Calculated properties

Task: estimate the HSE06+D3 result for SnCdAg2Te4 (space group I-42m).
Answer: volume 32.2 Å³ per atom

Task: estimate the r²SCAN+rVV10 result for Bi2In4S9 (space group P21/m).
Answer: volume 23.5 Å³ per atom
Measurements on it find a volume of 23.40 Å³/atom (diffraction).

Q: What does DFT-HSE06 give for Al2MgSiAs4 (space group I-42m)?
A: The volume is 23.1 Å³ per atom.

Task: estimate the DFT-r2SCAN result for Ga7Fe16Sc6Ge (space group Fm-3m).
Answer: volume 14.8 Å³ per atom